Compound  Symmetry  Case  expt.  Theory  Remark  Result
CuPdPtV  F-43m  -  -  PBEsol  without LO-TO splitting  highest optical phonon frequency at Γ 207 1/cm
Au4Ti  I4/m  +2% biaxial strain in the (001) plane  -  LDA  -  volume per atom 16.3 A^3/atom
AsO8PSr2Zn  R3m  -  -  r2SCAN  -  volume per atom 12.6 A^3/atom
Sn2TiO4  P42/mbc  +3% uniaxial strain along [110]  Sn2TiO4 (P42/mbc): optical gap 1.5 eV (roughly, the onset of the photovoltage, at an unstated temperature, by surface photovoltage spectroscopy, on a powder)  DD-RSH-CAM  -  calculated energy band gap 2.42 eV
C8H6Br4  P-1  -  -  HSE06+D3(BJ)  -  calculated minimum vertical band gap 4.085 eV
Pb6S2SeTe3  Pmmm  -  -  PBEsol  -  enthalpy of formation -0.40 eV per atom
N3P5Sn4  R3  -  -  PET-OMat-S (machine-learned potential)  -  volume per atom 17.7 A^3/atom
Rb2TiWN4  I-4  -1% biaxial strain in the (001) plane  -  HISS+SOC  -  calculated energy band gap 3.24 eV
Ba2BiCl  R-3m  -  -  DD-RSH-CAM  -  calculated energy band gap 1.54 eV
SnHfS3Te  P3m1  -  -  rev-vdW-DF2  -  enthalpy of formation -0.95 eV per atom
Mn4SiV3  R-3m  -  -  PET-OMat-S (machine-learned potential)  -  c44 128.4 GPa; ν_H 0.259; speed of sound (longitudinal, polycrystalline) 7.178 km/s; transverse acoustic velocity v_T in polycrystalline form 4.096 km/s; Debye temperature from elastic constants 598.5 K
ordered Ba2.5Sr0.5LaIn4  I4/mmm  -  -  HSE12  -  volume per atom 36.1 A^3/atom
Al6TiW2  C222  at 12 GPa  -  SOGGA  -  density of states within about 0.2 eV of the Fermi energy 0.761 states/eV per atom
ZrTeSe2  Pm  on the lattice of ZrTeS2  -  LDA  -  density of states within about 0.2 eV of the Fermi energy 0.209 states/eV per atom
FLiSrTe  P4/nmm  -  -  PBEsol  -  calculated energy band gap 2.53 eV
CoGdPb5  P4/mmm  -1% biaxial strain in the (001) plane  -  HSE06  -  calculated energy band gap 0.00 eV
CuO3Sn2  P4mm  -  -  LDA  doubtful: it includes the strain energy of another functional's geometry  enthalpy of formation -1.26 eV per atom
Pt3Se8Ta  C2/m  -0.8% uniaxial strain along [001]  -  HSE06+D3(BJ)  -  density of states within about 0.4 eV of the Fermi energy 0.224 states/eV per atom; strain energy 0.436 meV per atom; σ (uniaxial, tension positive) -0.866 GPa
AsN3O2Si4  P1  P1 order with 42% unlike pairs  -  MACE-MPA-0 (machine-learned potential)  -  volume per atom 13.7 A^3/atom
TaPt6Sn  P4/mmm  on the lattice of TaPt6Ga  -  PET-MAD-S 1.6 (machine-learned potential)  -  bulk modulus B 236 GPa
Al2Rh  I4/mmm  -  -  HSE06  doubtful: it includes the strain energy of another functional's geometry  enthalpy of formation -0.96 eV per atom
CdKO2Rb  I4mm  +3% biaxial strain in the (001) plane, other dimensions held  -  LDA  -  calculated minimum vertical band gap 1.576 eV
F30O6W7  R-3  -  -  r²SCAN+rVV10  -  calculated minimum vertical band gap 3.600 eV
B2Bi5Ga2In  R3m  -  -  PBEsol  -  density of states within about 0.2 eV of the Fermi energy 0.190 states/eV per atom
ordered Cd0.8Hg0.2S0.8Te0.2  Imm2  -  -  PET-OMAD-S (machine-learned potential)  -  bulk modulus B 55 GPa
La2Rh3Hg  R-3m  -  -  LDA (VWN)+SOC  -  density of states within about 0.2 eV of the Fermi energy 0.709 states/eV per atom
Co3Mn  P6_3/mmc  +2% biaxial strain in the (0001) plane  -  MACE-MPA-0 (machine-learned potential)  -  volume per atom 11.5 A^3/atom
TaPbSe2  P63/mmc  -  -  r2SCAN  -  bulk modulus B 65 GPa
PuTl3  Pm-3m  +1.5% biaxial strain in the (111) plane  -  HSE06  -  calculated energy band gap 0.00 eV
ordered Mg0.5Zn0.25Hg0.25Te  Aem2  -  -  PET-MAD-S 1.6 (machine-learned potential)  -  volume per atom 32.7 A^3/atom
AuTe2V  R-3m  at 15 GPa  -  PBEsol  -  volume per atom 19.5 A^3/atom
cubic indium digermanate  -  -  In2Ge2O7 (C2/m): band gap 4.43 eV  r2SCAN  -  calculated energy band gap 2.02 eV